With optB88-vdW, we obtain for a (100)-oriented MoGeSi surface (Cmmm, No. 65) (t_film = 9.3 Å) a work function of 4.28 eV. Calculations on substitutional Hf on the Y site (HfY) in YScCo4B4 (P4/mmm, No. 123) (1 in every 4 substituted) with r2SCAN+SOC yield a density of states within about 0.4 eV of the Fermi level of 0.425 states/eV per atom. With PBEsol, we obtain for neutral antisite Ga on the In sublattice (GaIn) in InGaAl2O6 (R3, No. 146) (relative to the pure elements, supercell of 40 atoms) a formation energy of -0.74 eV. With MACE-MPA-0 (machine-learned potential), we obtain for CoPdPt2Ge2Si2 (I4mm, No. 107) a bulk modulus of 164 GPa. With PET-MAD-S 1.6 (machine-learned potential), we obtain for a (010)-oriented InGa5As6 surface (Cm, No. 8) (t_film = 12.2 Å) a surface energy of 0.64 J/m². With SevenNet-0 (machine-learned potential), we obtain for aluminium tantalate (AlTaO4) (Cmmm, No. 65) a volume of 10.6 Å³ per atom. In experiments on AlTaO4 (C2/m), the volume is 11.73 Å³/atom (diffraction). Calculations on SnSi2Ge3 (Imm2, No. 44) with PBEsol yield a lowest optical phonon at the zone centre (negative if imaginary) of 61.49 cm⁻¹. With PBE+D3(BJ), we obtain for a nanosheet of ZrSnS2Se2 (Pm, No. 6) (layer count 1) a density of states within about 0.2 eV of the Fermi level of 0.182 states/eV per atom. Calculations on a (001)-oriented Ti2CrSi6 surface (C222, No. 21) (t_film = 12.9 Å) with PET-OMat-S (machine-learned potential) yield a surface energy of 1.65 J/m². With WC, we obtain for In2NP (P3m1) a density of states within about 0.2 eV of the Fermi level of 0.130 states/eV per atom. Calculations on substitutional Zn on the Hg site (ZnHg) in Mg5Hg3 (P6_3/mcm, No. 193) (1 in every 12 substituted) with MACE-MPA-0 (machine-learned potential) yield a substitution energy of 0.39 eV. With r2SCAN, we obtain for a (0001)-oriented TaGeSi surface (P3_212, No. 153) (t_film = 6.7 Å) (remark: doubtful) a density of states within about 0.2 eV of the Fermi level of 0.693 states/eV per atom. Calculations on the (110) surface of Ta2NbRu3 (P4/mmm) (6.5 Å film) with PBE yield a calculated band gap of 0.00 eV. Calculations on a (100)-oriented LaBC surface (I4mm, No. 107) (t_film = 8.0 Å) with PBEsol yield an electron affinity of 1.58 eV. Calculations on a (110)-oriented zinc-blende aluminum nitride surface (t_film = 6.2 Å) with RPBE yield an ionization energy of 5.53 eV. In the lab, AlN (P63mc) shows an ionisation energy of 9.5 eV (air-exposed epitaxial film, unchanged after sputter and anneal, synchrotron ARUPS). With HSE06@PBE, we obtain for a nanosheet of WMoSSe3 (Pmn2_1, No. 31) (layer count 1) a calculated smallest direct gap of 2.089 eV.